Simulation summary

DFT-r2SCAN run on ordered ScTa0.5Nb0.5O4 (space group P2) finished: volume per atom = 11.6 A^3/atom
DFT-PBEsol run on Mg3SSeTe (space group Imm2) finished: volume per atom = 27.0 A^3/atom
SevenNet-l3i5+D3(BJ) (machine-learned potential) run on N2SiZn (space group R3m) finished: volume per atom = 10.5 A^3/atom
r2SCAN+rVV10 run on Bi2GeTe4 (space group R-3m) finished: volume per atom = 32.6 A^3/atom; vs experimental value: volume = 29.61 Å³/atom (diffraction)
DFT-PBE run on CoNiSi2 (space group P21) finished: volume per atom = 11.1 A^3/atom
PET-OMat-S (machine-learned potential) run on In5P3As2 (space group R3m) finished: volume per atom = 27.7 A^3/atom
SevenNet-l3i5 (machine-learned potential) run on NbW (space group Cmme) finished: volume per atom = 17.1 A^3/atom
PET-OMat-S (machine-learned potential) run on ordered Ga0.25Al0.75Sb0.75As0.25 (space group Amm2) finished: volume per atom = 28.6 A^3/atom
DFT-PBEsol run on hexagonal Cl3La (space group P63/m) finished: volume per atom = 25.8 A^3/atom
DFT-PBEsol run on tetragonal double perovskite GaO6SbSr2 finished: volume per atom = 12.2 A^3/atom
MACE-MPA-0 (machine-learned potential) run on CGe2Si (space group Cm) finished: volume per atom = 18.0 A^3/atom
DFT-r2SCAN run on ordered LaMg0.75Zn0.25 (space group Im-3m) finished: volume per atom = 30.0 A^3/atom